We ran MACE-MPA-0+D3(BJ) (machine-learned potential) on marcasite-type ruthenium diarsenide [Pnnm] and found that its bulk modulus B0 is 185 GPa.

We ran SevenNet-0 (machine-learned potential) on BaHfO₆SrTi [Pmmm] and found that its bulk modulus B0 is 165 GPa.

When delta-hafnium nitride is calculated with DFT-PBE, the bulk modulus B0 is 272 GPa. As measured, it has a bulk modulus of 260 GPa.

When body-centered cubic sodium is calculated with PBE+D4, the bulk modulus B0 is 8 GPa. Experiment gives it a bulk modulus of 6.8 GPa (experimental value quoted from Kittel's table).

When indium fluoride [R3̄c] is calculated with DFT (r2SCAN), the bulk modulus B0 is 24 GPa.

When MoCrS6 [Fm-3m] is calculated with PET-OMat-S (machine-learned potential), the bulk modulus B0 is 77 GPa.

We ran DFT (LDA) on SnBrI [P3m1] and found that its bulk modulus B0 is 19 GPa.

We ran PET-OMat-S (machine-learned potential) on intermetallic AgZn [Pm3̄m] (on the lattice of HfZn) and found that its bulk modulus B0 is 47 GPa.

When hcp iridium [P6₃/mmc] is calculated with vdW-DF, the bulk modulus B0 is 299 GPa. In experiments on Ir (Fm-3m), the bulk modulus is 362 GPa.

We ran PET-OMAD-S (machine-learned potential) on Be₃Cd₃S₄Se₂ [P3m1] and found that its bulk modulus B0 is 65 GPa.

When vacancy-ordered double perovskite cesium hexabromostannate is calculated with PET-OMat-S+D3(BJ) (machine-learned potential), the bulk modulus B0 is 11 GPa. Experimentally, it has a bulk modulus of 11 GPa (powder, synchrotron X-ray diffraction to 20 GPa).

We ran PBE+D3(BJ) on cadmium chloride [R3̄m] and found that its bulk modulus B0 is 22 GPa.